DFT results

* PtNi (R-3m): LDA electronic density of states near the Fermi level (within about 0.2 eV) 1.658 states/eV per atom, average v_F 3.087 10⁵ m/s, spin polarisation in the vicinity of the Fermi level -59.40 %, largest atomic spin magnetic moment 0.716 μ_B; vs lab value: Ni0.5Pt0.5 (alloy, Fm-3m): ordered moment 0.28 μB (for Ni, magnetic diffuse neutron scattering)
* CF2OS (P21/c, No. 14), -1.5% (010) biaxial strain: HSE06+D3 computed VBM–CBM gap 4.97 eV
* Be2Zn5S7 (R3m, No. 160), +3% biaxial (0001) strain at constant perpendicular cell length: PBEsol+D4 direction-averaged hole mass m_h (harmonic mean) 0.526 m_0, ΔE vs. the undeformed cell 18.33 meV atom⁻¹, mean in-plane normal stress in the tension-positive convention 5.261 GPa
* Pb2Hg2S3Te (Amm2, No. 38): SG4 direction-averaged hole mass m_h (harmonic mean) 1.127 m_0
* Nb2MoO8 (Cmm2, No. 35), +1% (001) biaxial strain: PBEsol (remark: doubtful: two programs disagree under PBEsol) ΔE vs. the undeformed cell 3.864 meV atom⁻¹
* CaLa3Au2Si2 (P1, No. 1): HSE06 electronic density of states near the Fermi level (within about 0.4 eV) 0.563 states/eV per atom
* UGa2 (P6/mmm, No. 191): PBEsol+SOC (remark: doubtful: the cell's symmetry or starting geometry may have kept it from a lower structure) electronic density of states near the Fermi level (within about 0.2 eV) 1.602 states/eV per atom, largest atomic spin magnetic moment 1.739 μ_B, max. abs. orbital moment on a single atom 1.045 μ_B; vs lab value: ordered moment 3 μB (for U, neutron diffraction)
* FePt2 (I41/amd, No. 141): PBEsol (remark: not the ground state) volume per atom 14.0 Å³ per atom